Calculated properties

r2SCAN run on Y3NiBi3 (I-4m2) finished: V/N = 27.8 Å^3/atom
r2SCAN run on Sr12GdBi10Cu12ScS36 (Pm) (remark: the magnetic order is undecided) finished: maximum local magnetic moment = 6.96 μB, magnetic polarization J = 0.05 T, magnetic energy difference ΔE = E_other − EFM (lowest-energy other order) = 0.0 meV per magnetic atom
r2SCAN+rVV10 run on HfNF (Pmmn) finished: ρ = 9.09 g cm⁻³, ΔE vs. competing phases = 85 meV per atom, cohesive energy = 6.96 eV per atom
G0W0@r2SCAN run on Mg3WN4 (Pm) finished: calculated fundamental band gap from G₀W₀ = 4.77 eV
r2SCAN run on Mg3(SO4)2(SeO4) (Cmcm) finished: modulus of rigidity = 52 GPa, Young's modulus E = 126 GPa
r2SCAN+rVV10 run on PbLu2S4 (Fd-3m) finished: E_f = -1.81 eV per atom
r2SCAN+rVV10 run on Na2Pd2Sb (Cmce) finished: calculated energy gap = 0.00 eV
HSE06 run on Mg5Sc10Zr2Te21Se3 (P3m1) finished: calculated lowest direct bandgap = 0.72 eV
r2SCAN+D4 run on AlTiTe3Cl(001) (P2/m) finished: workfunction = 4.94 eV
r2SCAN run on MgAl4As4Te (Pca21) finished: ε∞ (r2SCAN) = 7.60
r2SCAN run on Ti5BSb3 (P63/mcm) finished: calculated energy gap = 0.00 eV
HSE06 run on HfGe4O10 (Pbcn) finished: calculated energy gap = 4.23 eV
r2SCAN run on Ti20PtCu16P24Te8 (P-3m1) finished: calculated energy gap = 0.00 eV
r2SCAN run on CaGeSiO5 (C2/c) finished: V/N = 10.8 Å^3/atom
r2SCAN run on AlB2-type CrB2 (P6/mmm) finished: V/N = 7.8 Å^3/atom [experiment: volume 7.82 Å³/atom (diffraction)]
r2SCAN run on PrSmPt (Pnma) (remark: 4f moments left out) finished: magnetic moment per atom = 0.00 μ_B/atom
r2SCAN+rVV10 run on Rb2Ca7 (P-3m1) finished: E_f = 0.07 eV per atom
r2SCAN run on CsSc3Ru2Sn (P4/nmm) finished: E_f = -0.48 eV per atom
r2SCAN run on Pt8Al(191) (Cmmm) (remark: on (191), with the saddle 0.32 eV below the gas) finished: r2SCAN H2O(g) dissociative chemisorption barrier = 0.00 eV
r2SCAN run on Y4ZrN5 (I4/m) (remark: 100% if the elements aren't told apart) finished: relative area of the most exposed facet family in the Wulff construction = 66 %
HSE06 run on Ag2BiO4 (I41/a) finished: E_f = -0.24 eV per atom
r2SCAN+U run on Y8WMo7O24 (P1) finished: maximum local magnetic moment = 1.67 μB, magnetic polarization J = 0.00 T, magnetic energy difference ΔE = E_other − EFM (lowest-energy other order) = -62 meV per magnetic atom
r2SCAN run on Cs2CaCl4 (Pbam), (111) surface finished: surface energy = 0.18 J/m^2
r2SCAN run on ZnHfTeO6 (P312) finished: bulk elastic modulus = 136 GPa
r2SCAN run on CrW5O18 (P21) finished: area-weighted mean surface energy from the Wulff construction = 0.50 J/m^2, relative area of the most exposed facet family in the Wulff construction = 59 %, elongation of the Wulff shape = 1.02
r2SCAN run on Mg3B2N4(100) (I213) finished: surface energy = 1.43 J/m^2
r2SCAN run on ZrCoGaAl4(100) (P4/mmm), spin-unpolarized finished: surface energy = 1.68 J/m^2
r2SCAN run on K2BiNbO6 (Fm-3m) finished: E_f = -2.00 eV per atom
r2SCAN run on NiCu4Zn (C2) finished: modulus of rigidity = 59 GPa, Young's modulus E = 158 GPa
r2SCAN run on LiZr2N3 (Immm) finished: E_f = -1.70 eV per atom
HSE06 run on TeO2 (P21/c) finished: calculated energy gap = 3.60 eV [experiment: TeO2 (amorphous): optical gap 3.79 eV (UV optical absorption)]
r2SCAN run on Ag2MgSiS4 (I-42m) finished: V/N = 21.7 Å^3/atom